1. WGe2 (I4/mmm): DFT-HSE06 electronic density of states near the Fermi level (within about 0.4 eV) 0.154 states/eV per atom
2. Co5Sn7 (I4mm), Fe substituting for Co (9-fold site), 1 in 15: r2SCAN+rVV10 electronic density of states near the Fermi level (within about 0.4 eV) 0.592 states/eV per atom
3. Ca8La2Y6Te15S (Cm): mBEEF electronic density of states near the Fermi level (within about 0.4 eV) 0.443 states/eV per atom
4. V4Rh4Co (I4/mmm), Pd_Rh center, 1 in 12: DFT-r2SCAN electronic density of states near the Fermi level (within about 0.4 eV) 1.034 states/eV per atom
5. Ta3V2C5 (C2/m): rMS-RPBEl electronic density of states near the Fermi level (within about 0.4 eV) 0.357 states/eV per atom
6. Fe3Ge (Pm-3m): MS-B86bl electronic density of states near the Fermi level (within about 0.4 eV) 0.634 states/eV per atom, spin polarization around the Fermi energy -25.72 %, largest on-site spin moment 2.250 Bohr magnetons [experiment: ordered moment = 2.2 μB (for Fe, by magnetisation measurements)]
7. Ti5MoC4Si2 (P3m1), Ti_Mo× center, 48-atom cell: DFT-HSE06 electronic density of states near the Fermi level (within about 0.4 eV) 0.249 states/eV per atom
8. Zr2AuZn (I4/mmm), V_Zn× center, 32-atom cell: DFT-r2SCAN electronic density of states near the Fermi level (within about 0.4 eV) 0.933 states/eV per atom